compound & symmetry & theory & remark & result & lab value \\
\hline
chalcopyrite zinc germanium diphosphide & - & rev-vdW-DF2+U & - & volume 20 Å³ per atom & volume = 20.05 Å³/atom (diffraction) \\
rhombohedral CaAg2Ga & R-3m, rhombohedral & vdW-DF-cx & doubtful: it relaxed to a cell whose proportions differ from the given one's by over 8% & lowest optical phonon at the zone centre (negative if imaginary) 49.70 cm⁻¹ & - \\
AuRhCu2 & P4/mmm & r2SCAN & - & volume 14 Å³ per atom & - \\
LuTeCl & P4/nmm & PBEsol & - & elastic constant C33 142.6 GPa; elastic constant C44 32.88 GPa; Poisson's ratio (Hill average) 0.290; longitudinal speed of sound in a polycrystal 3.855 km/s; transverse speed of sound in a polycrystal 2.096 km/s; elastic Debye temperature 243.5 K & - \\